First-principles data

Experiment gives unstrained La3NbO7 (phase not stated) a band gap of 3.9 eV (powder). When La3NbO7 [Cmcm, no. 63] (-2.4% uniaxial strain parallel to [100]) is calculated with r2SCAN, the calculated band gap is 3.33 eV.
When a freestanding sheet of TiSnSe4 (biaxial strain ε∥ = +1.5%) is calculated with PBE, the calculated band gap is 0.00 eV.
When Ga4P2AsSb [I-4] (+0.8% biaxial strain in the (110) plane) is calculated with HSE06@PBE, the calculated band gap is 1.35 eV.
When CsAgO [I4/mmm, no. 139] (+0.75% uniaxial strain parallel to [100]) is calculated with PBEsol, the calculated band gap is 1.41 eV.
When VPt2Se4Te2 [P-3m1] (+1% biaxial strain in the (0001) plane) is calculated with PBE+D3(BJ), the calculated band gap is 0.00 eV.
As measured, LaLuO3 (Pnma) has an optical gap of 5.6 eV (at an unstated temperature, on a single crystal). We ran PW91 on lanthanum lutetium oxide [P3m1, no. 156] (+1.5% biaxial strain parallel to (0001), zero out-of-plane strain) and found that its calculated band gap is 4.05 eV.
We ran LDA on selenium tetrachloride [P212121, no. 19] and found that its calculated band gap is 2.19 eV.
We ran PBE0 on Hg3ZnS3Se [Pm, no. 6] and found that its calculated band gap is 1.60 eV.
When LiNbO3 (R3c) at ambient pressure is measured, the optical gap is 3.81 eV (optical absorption). We ran LDA on paraelectric lithium niobate (at 10 GPa) and found that its calculated band gap is 2.61 eV.
In the lab, unstrained ZnS (zincblende, F-43m) shows a band gap of 3.54 eV (300 K, direct). When zincblende zinc sulfide ([001]–[110] shear strain: +2.25%) is calculated with GW (G0W0@PBE), the calculated band gap is 3.32 eV.
When CHf3O8 [R3m, no. 160] is calculated with HSEsol, the calculated band gap is 5.09 eV.
We ran r2SCAN on Cu2Cd5 [P63/mmc, no. 194] (-0.75% uniaxial strain parallel to [0001]) and found that its calculated band gap is 0.00 eV.
When Ga4B2N3Sb3 [Cm, no. 8] is calculated with rSCAN, the calculated band gap is 0.00 eV.
Measurements on unstrained HgIn (R-3m) find a band gap of 0 eV (a metal, no gap). We ran PBEsol on HgIn [R-3m, no. 166] (-0.75% equibiaxial strain in (0001)) and found that its calculated band gap is 0.00 eV.
When TiCO4 [P63mc, no. 186] is calculated with SCAN, the calculated band gap is 3.98 eV.
We ran LDA on Hg2SSe [R3m, no. 160] and found that its calculated band gap is 0.00 eV.